DFT results

| crystal | space group | case | theory | remark | highest zone-center phonon [cm-1] | lab value |
|---|---|---|---|---|---|---|
| CsBC | P6$_{3}$/mmc, hexagonal | - | DFT-PBEsol | without LO-TO splitting | 741 | - |
| VRb$_{2}$I$_{3}$F | Immm, orthorhombic | - | hybrid DFT (HSE06) | without LO-TO splitting | 278 | - |
| ε-Bi2O3 | Pccn | -3% biaxial strain in the (100) plane | DFT-PBEsol | without LO-TO splitting | 595 | - |
| CoZr$_{5}$ | P4/mmm, tetragonal | +4.5% shear strain between [100] and [001] | hybrid DFT (HSE06) | without LO-TO splitting | 212 | - |
| WNbGe$_{2}$Si$_{2}$ | Cmmm, orthorhombic | - | DFT-PBEsol | without LO-TO splitting | 363 | - |
| FeRbO$_{6}$Cl | P312, trigonal | - | DFT-PBEsol | without LO-TO splitting | 783 | - |
| WSnCu$_{6}$Se$_{4}$S$_{4}$ | Imm2, orthorhombic | +2.4% biaxial strain in the (010) plane | PET-OMat-S (machine-learned potential) | without LO-TO splitting | 405 | - |
| Cu3Zn2Al | Cmmm | on the lattice of Au3Zn2Al | PET-OMAD-S (machine-learned potential) | without LO-TO splitting | 197 | - |
| ordered Ta$_{4}$Al$_{0.5}$Ga$_{0.5}$Ge | P422, tetragonal | +2.4% biaxial strain in the (001) plane, other dimensions held | PET-OMAD-S (machine-learned potential) | without LO-TO splitting | 397 | - |
| RhPdTi$_{2}$La | I4mm, tetragonal | - | MACE-MPA-0 (machine-learned potential) | without LO-TO splitting | 222 | - |
| Lu$_{2}$MgN | P6$_{3}$/mmc, hexagonal | - | PET-OMat-S (machine-learned potential) | without LO-TO splitting | 378 | - |
| BiCu$_{2}$Ca$_{2}$As | P$\bar{6}$m2, hexagonal | - | hybrid DFT (HSE06) | without LO-TO splitting | 229 | - |
| AuAgLa$_{2}$ | Amm2, orthorhombic | - | DFT-PBEsol | without LO-TO splitting | 123 | - |
| AlGeSb | P-3m1 | - | hybrid DFT (HSE06) | without LO-TO splitting | 388 | - |
| C49-titanium disilicide | - | - | DFT (r2SCAN) | without LO-TO splitting | 475 | - |
| SnY$_{2}$CaO$_{6}$ | R3, rhombohedral | +4.5% biaxial strain in the (10-10) plane, other dimensions held | hybrid DFT (HSE06) | without LO-TO splitting | 551 | - |
| magnesium orthogermanate (Mg$_{2}$GeO$_{4}$) | Imma, orthorhombic | - | HISS | without LO-TO splitting | 848 | Mg2GeO4 (Fd-3m): highest zone-centre phonon = 777 cm⁻¹ (powder, Raman) |
| PtFe$_{2}$ | Cmmm, orthorhombic | on the lattice of Fe2Co | DFT-PBEsol | without LO-TO splitting | 361 | - |
| Tl4Au4Se2TeS | Imm2 | - | hybrid DFT (HSE06) | without LO-TO splitting | 324 | - |
| ScRbGeCl6 | P312 | (10-10)-plane biaxial strain: -0.75% | MACE-MPA-0 (machine-learned potential) | without LO-TO splitting | 282 | - |
| Ag$_{3}$As$_{11}$ | Cm, monoclinic | +1% biaxial strain in the (001) plane | DFT (r2SCAN) | without LO-TO splitting | 269 | - |
| LaAg2Al2 | I4/mmm | +1.5% biaxial strain in the (110) plane, other dimensions held | hybrid DFT (HSE06) | without LO-TO splitting | 318 | - |
| ordered In$_{0.5}$Al$_{0.25}$Ga$_{0.25}$S | P1, triclinic | on the lattice of In2AlGaSe4 | DFT-PBEsol | without LO-TO splitting | 436 | - |
| InAl$_{7}$As$_{5}$Bi$_{3}$ | R3m, rhombohedral | - | PET-OMat-S+D3(BJ) (machine-learned potential) | without LO-TO splitting | 360 | - |
| D022 vanadium trialuminide | I4/mmm, tetragonal | +0.8% uniaxial strain along [100] | DFT-PBEsol | without LO-TO splitting | 388 | - |
| BeCN$_{2}$ | I$\bar{4}$m2, tetragonal | - | DFT (r2SCAN) | without LO-TO splitting | 2184 | - |
| Heusler AlCo$_{2}$Ti | Fm$\bar{3}$m, cubic | +1.2% biaxial strain in the (001) plane | SevenNet-0 (machine-learned potential) | without LO-TO splitting | 228 | - |
| Sn$_{2}$CdPbSe$_{4}$ | C2/m, monoclinic | +1.5% biaxial strain in the (010) plane | DFT-PBEsol | without LO-TO splitting | 148 | - |
| Ge6SSeTe4 | P3m1 | (0001)-plane biaxial strain: -2% | r²SCAN+rVV10 | without LO-TO splitting | 243 | - |
| Al$_{2}$ZnCr | I$\bar{4}$m2, tetragonal | - | hybrid DFT (HSE06) | doubtful: a missing or small moment may come from starting with too little spin, or none; without LO-TO splitting | 352 | - |
| Pb$_{3}$S$_{2}$Se | C2/c, monoclinic | -2.4% biaxial strain in the (001) plane, other dimensions held | DFT (r2SCAN) | without LO-TO splitting | 223 | - |
| titanium(IV) telluride (TiTe$_{2}$) | P6$_{3}$mc, hexagonal | - | r²SCAN+rVV10 | without LO-TO splitting | 279 | - |